Simulation summary

PBE0 gives Li2LaAlO4 (I-42m) (+2.4% biaxial strain parallel to (110), zero out-of-plane strain) a calculated bandgap energy of 7.06 eV.
PBEsol predicts that Cs3NaAuI2Cl (Pm) has a bulk modulus K of 6 GPa.
HSE06 predicts that LiBaAs (P63/mmc) has a calculated minimum direct band gap of 1.570 eV.
PBEsol+D3 gives CuIn2AsTe2 (I-4m2) (remark: without LO-TO splitting) a highest-frequency Γ mode without LO–TO splitting of 221 cm^-1.
WC gives lonsdaleite silicon (uniaxial strain ε = +1% along [0001]) (remark: without LO-TO splitting) a highest-frequency Γ mode without LO–TO splitting of 508 cm^-1. When unstrained Si (4-layer polytype, P63/mmc) is measured, the highest zone-centre phonon is 516 cm⁻¹ (powder, Raman at room temperature).
PBEsol gives Y2AuGe (Amm2) an atomic volume of 23.0 Å^3/atom.
r2SCAN predicts that GaBAs2 (P-4m2) (under 9 GPa) (remark: without LO-TO splitting) has a highest-frequency Γ mode without LO–TO splitting of 660 cm^-1.
SOGGA gives Zr2AuC (R-3m) an atomic volume of 16.5 Å^3/atom.